{"compound": "C₂₈H₂₀F₄N₆", "space_group": "P2₁/m, #11", "method": "rVV10", "remark": "doubtful: the gap is so narrow that the bands may be crossed or inverted", "theoretical smallest valence-to-conduction band gap at the same k-point [eV]": 0.066, "expt.": "optical gap 0.81 eV (optical charge-transfer band)"}
{"compound": "NbTe₂ (niobium ditelluride)", "space_group": "P6₃/mmc, #194", "system": "+2% biaxial strain in the (0001) plane", "method": "vdW-DF3-opt2", "density of states N(E) averaged over approximately E_F ± 0.4 eV [states/eV per atom]": 0.694}
{"compound": "Ga₆NP₅", "space_group": "P3m1, #156", "system": "+0.5% biaxial strain in the (0001) plane", "method": "r2SCAN meta-GGA", "strain energy per atom [meV/atom]": 0.592, "average in-plane stress (σ_xx + σ_yy)/2 (tensile > 0) [GPa]": 1.037}
{"compound": "Sc₅Ag₄Sn", "space_group": "P4/mmm, #123", "method": "OFR2", "formation energy [eV atom⁻¹]": -0.3}
{"compound": "Sc₃Sb₂Te", "space_group": "P3̄m1, #164", "method": "r2SCAN meta-GGA", "elastic stiffness c33 [GPa]": 107.1, "elastic stiffness c44 [GPa]": 54.22, "Poisson's ratio from the Hill-averaged bulk and shear moduli": 0.244, "aggregate compressional wave velocity V_P [km s⁻¹]": 4.741, "aggregate shear-wave velocity V_S [km s⁻¹]": 2.758, "θ_D from the mean sound velocity [K]": 309.4}
{"compound": "Mg₅Pd₄Ni", "space_group": "P4/mmm, #123", "method": "WC", "remark": "doubtful: it includes the strain energy of another functional's geometry", "formation energy [eV atom⁻¹]": -0.6}
{"compound": "Si₂H₄O₂SSe", "space_group": "Pc, #7", "method": "DFT (PBEsol)", "remark": "doubtful: it includes the strain energy of another functional's geometry", "formation energy [eV atom⁻¹]": -0.4}
{"compound": "ZrSe₂O₆", "space_group": "P3̄m1, #164", "system": "+3% biaxial strain in the (0001) plane", "method": "r²SCAN+D3(BJ)", "theoretical bandgap energy [eV]": 4.2}